{"compound": "Cs2PbO3", "space_group": "Cmcm", "method": "the RPA on the bulk modulus (on r²SCAN's orbitals)", "B_0 (RPA) [GPa]": 44}
{"compound": "tetragonal Sc2RhIr11Sn2B2", "space_group": "P4mm, no. 99", "method": "the RPA on the bulk modulus (on r²SCAN's orbitals)", "B_0 (RPA) [GPa]": 263}
{"compound": "Tc2ZnSi3", "space_group": "P4mm", "method": "the RPA on the bulk modulus (on r²SCAN's orbitals)", "B_0 (RPA) [GPa]": 202}
{"compound": "tetragonal Hf2TaWTc3Zn", "space_group": "P4mm, no. 99", "method": "the RPA on the bulk modulus (on r²SCAN's orbitals)", "B_0 (RPA) [GPa]": 207}
{"compound": "AlB2-type ZrB2", "method": "the RPA on the bulk modulus (on r²SCAN's orbitals)", "B_0 (RPA) [GPa]": 246, "experimental value": "bulk modulus 240.1 GPa (single crystal, 300 K, rectangular parallelepiped resonance)"}
{"compound": "Re3OsN", "space_group": "P63mc", "method": "the RPA on the bulk modulus (on r²SCAN's orbitals)", "B_0 (RPA) [GPa]": 392}
{"compound": "corundum-type Co2O3", "method": "the RPA on the bulk modulus (on r²SCAN's orbitals)", "B_0 (RPA) [GPa]": 258}
{"compound": "orthorhombic WReC2", "space_group": "Imm2, no. 44", "method": "the RPA on the bulk modulus (on r²SCAN's orbitals)", "B_0 (RPA) [GPa]": 411}
{"compound": "tetragonal Sc4O5", "space_group": "I4/m, no. 87", "method": "the RPA on the bulk modulus (on r²SCAN's orbitals)", "B_0 (RPA) [GPa]": 170}
{"compound": "hexagonal Zr3Be3Si2B", "space_group": "P-62m, no. 189", "method": "the RPA on the bulk modulus (on r²SCAN's orbitals)", "B_0 (RPA) [GPa]": 154}
{"compound": "MoCoP2", "space_group": "P63/mmc", "method": "the RPA on the bulk modulus (on r²SCAN's orbitals)", "B_0 (RPA) [GPa]": 207}
{"compound": "orthorhombic PaBN", "space_group": "Cmcm, no. 63", "method": "the RPA on the bulk modulus (on r²SCAN's orbitals)", "B_0 (RPA) [GPa]": 261}
{"compound": "hexagonal Re4Os5B", "space_group": "P-6m2, no. 187", "method": "the RPA on the bulk modulus (on r²SCAN's orbitals)", "B_0 (RPA) [GPa]": 391}
{"compound": "RhHgCd", "space_group": "Pmmm", "method": "the RPA on the bulk modulus (on r²SCAN's orbitals)", "B_0 (RPA) [GPa]": 102}
{"compound": "orthorhombic WRe4OsC3", "space_group": "Cmc21, no. 36", "method": "the RPA on the bulk modulus (on r²SCAN's orbitals)", "B_0 (RPA) [GPa]": 402}
{"compound": "monoclinic YMgIr2CuZn", "space_group": "Cm, no. 8", "method": "the RPA on the bulk modulus (on r²SCAN's orbitals)", "B_0 (RPA) [GPa]": 146}
{"compound": "SiO2", "space_group": "Fd-3m", "method": "the RPA on the bulk modulus (on r²SCAN's orbitals)", "B_0 (RPA) [GPa]": 156, "experimental value": "SiO2 (amorphous, fused silica): bulk modulus 36.6 GPa"}
{"compound": "tetragonal W5Si", "space_group": "P4/nmm, no. 129", "method": "the RPA on the bulk modulus (on r²SCAN's orbitals)", "B_0 (RPA) [GPa]": 314}
{"compound": "tetragonal LiSc3Ga2H4", "space_group": "P4/mmm, no. 123", "method": "the RPA on the bulk modulus (on r²SCAN's orbitals)", "B_0 (RPA) [GPa]": 81}
{"compound": "cubic PaSc3Ir4Sb4", "space_group": "P-43m, no. 215", "method": "the RPA on the bulk modulus (on r²SCAN's orbitals)", "B_0 (RPA) [GPa]": 139}
{"compound": "Ti4MoC3N2", "space_group": "P63/mmc", "method": "the RPA on the bulk modulus (on r²SCAN's orbitals)", "B_0 (RPA) [GPa]": 290}
{"compound": "SrCd2O3", "space_group": "P-3m1", "method": "the RPA on the bulk modulus (on r²SCAN's orbitals)", "B_0 (RPA) [GPa]": 124}
{"compound": "NaCl-type ThSb", "method": "the RPA on the bulk modulus (on r²SCAN's orbitals)", "B_0 (RPA) [GPa]": 93, "experimental value": "bulk modulus 84 GPa (high-pressure X-ray diffraction)"}
{"compound": "hexagonal TiVB4", "space_group": "P6/mmm, no. 191", "method": "the RPA on the bulk modulus (on r²SCAN's orbitals)", "B_0 (RPA) [GPa]": 266}
{"compound": "zircon-type ZrSiO4", "method": "the RPA on the bulk modulus (on r²SCAN's orbitals)", "B_0 (RPA) [GPa]": 228, "experimental value": "bulk modulus 234 GPa (zircon, single crystal, 298 K, assumed K' of 4; data considered anomalous, high-pressure X-ray diffraction)"}
{"compound": "rhombohedral ZrTi2Nb2N5", "space_group": "R-3m, no. 166", "method": "the RPA on the bulk modulus (on r²SCAN's orbitals)", "B_0 (RPA) [GPa]": 293}
{"compound": "CaCuSeF", "space_group": "P4/nmm", "method": "the RPA on the bulk modulus (on r²SCAN's orbitals)", "B_0 (RPA) [GPa]": 75}
{"compound": "Cu3Au-type PdAu3", "method": "the RPA on the bulk modulus (on r²SCAN's orbitals)", "B_0 (RPA) [GPa]": 170}
{"compound": "Fr2KSb", "space_group": "F-43m", "method": "the RPA on the bulk modulus (on r²SCAN's orbitals)", "B_0 (RPA) [GPa]": 14}
{"compound": "orthorhombic ScPtZn2", "space_group": "Pmmn, no. 59", "method": "the RPA on the bulk modulus (on r²SCAN's orbitals)", "B_0 (RPA) [GPa]": 120}
{"compound": "rock-salt TiN", "space_group": "Fm-3m", "method": "the RPA on the bulk modulus (on r²SCAN's orbitals)", "B_0 (RPA) [GPa]": 284, "experimental value": "bulk modulus 292 GPa"}
{"compound": "KBaAs", "space_group": "F-43m", "method": "the RPA on the bulk modulus (on r²SCAN's orbitals)", "B_0 (RPA) [GPa]": 25}